At the HSE06 hybrid DFT level, Sr2CrNbO6 (C2/m) (+2% uniaxial strain along [010]) (remark: not the ground state; without LO-TO splitting) shows an ω_max(Γ) of 848 1/cm. At the rVV10 level, lithium zirconium chloride (R-3) shows an atomic volume of 22.4 Å^3/atom. According to MACE-MPA-0 (machine-learned potential), CoNi2Cu3Sn6 (R-3) has an incompressibility of 88 GPa. At the HSE06 hybrid DFT level, Sr2Cu (Fm-3m) (remark: doubtful: it includes the strain energy of another functional's geometry) shows a ΔH_f of 0.12 eV per atom. At the HSE06 hybrid DFT level, SnPtO4 (P2/m) shows a computed band gap of 1.53 eV. At the r2SCAN meta-GGA level, LiAlTe2O8 (C2/m) (on the lattice of LiAlSe2O8) shows an ε(0) of 9.3. At the DFT (PBEsol) level, BaCu2GaGe (I-4m2) shows a ΔH_f of -0.23 eV per atom. At the PET-MAD-S 1.6 (machine-learned potential) level, Pb3S2Se (P-3m1) shows a C44 of 40.32 GPa, a ν_H of 0.293, a polycrystalline P-wave velocity of 3.380 km/s, a transverse acoustic velocity v_T in polycrystalline form of 1.829 km/s and a Debye temperature from elastic wave velocities of 200.9 K. According to WC+SOC, Fe4HfSi3 (P4/mmm) (-1% biaxial strain in the (001) plane) (remark: doubtful: the average over energy may be far from the value at the Fermi level itself, and can even change the other way) has an electronic DOS in a window of about ±0.2 eV centered on the Fermi energy of 0.334 states/eV per atom. At the DFT-LDA level, Pb2CdSn2S5 (R-3m) (remark: without LO-TO splitting) shows an ω_max(Γ) of 240 1/cm. At the HSE06+D3(BJ) level, 3R-Lu2CCl2 shows an atomic volume of 19.7 Å^3/atom. At the WC level, Hf2NiAu (P4mm) (on the lattice of Ti2NiAu) shows an electronic DOS in a window of about ±0.2 eV centered on the Fermi energy of 0.521 states/eV per atom and a ⟨v_F⟩ of 4.401 10⁵ m/s. According to r2SCAN meta-GGA, 6H-silicon carbide (P63mc) (+3% biaxial strain in the (11-20) plane, other dimensions held) has a computed band gap of 2.14 eV. In the lab, unstrained SiC (6H, P63mc) shows a band gap of 3.02 eV (indirect). According to HSE06 hybrid DFT, 2H-tungsten ditelluride (P63/mmc) has a computed band gap of 1.23 eV. As measured, WTe2 (1T') has a band gap of 0.06 eV (monolayer, film, epitaxial, approximate, spin-orbit gap, STS and ARPES). According to DFT (PBEsol), Al3Ga2N4As (R3m) has a min. optical phonon freq. at Γ (imag. as negative) of 30.43 1/cm. According to DFT (PBEsol), Ca4AsSe2Cl (I4/mmm) has an atomic volume of 25.2 Å^3/atom. At the DFT (PBEsol) level, AlInSi2O7 (C2) shows an atomic volume of 10.7 Å^3/atom. According to DFT-LDA, Sc2NiSb (Amm2) has an electronic DOS in a window of about ±0.2 eV centered on the Fermi energy of 0.673 states/eV per atom and a ⟨v_F⟩ of 2.700 10⁵ m/s. At the r2SCAN meta-GGA level, ScNb2Al (P4/mmm) (remark: doubtful: the average over energy may be far from the value at the Fermi level itself, and can even change the other way) shows an electronic DOS in a window of about ±0.2 eV centered on the Fermi energy of 0.672 states/eV per atom. According to SevenNet-l3i5 (machine-learned potential), Ru2MnGa (Fm-3m) (on the lattice of Co2MnGa) has a min. optical phonon freq. at Γ (imag. as negative) of 139.5 1/cm. At the HSE06 hybrid DFT level, W3Ta (R-3m) shows a computed band gap of 0.00 eV. At the r2SCAN meta-GGA level, TiO2-II (Pbcn) (-1% biaxial strain in the (001) plane) shows an atomic volume of 10.1 Å^3/atom. When unstrained TiO2 (P42/mnm) is measured, the volume is 10.40 Å³/atom (diffraction). At the MS1 level, La2NiCu (Amm2) shows an atomic volume of 23.7 Å^3/atom. According to HSE06+D3, TeAsCl (P63mc) (-2.4% uniaxial strain along [1-100]) has a computed direct gap E_g,dir of 1.959 eV, an energy difference ΔE with respect to the unstrained lattice of 3.560 meV/atom and a σ (uniaxial, tension positive) of -1.760 GPa.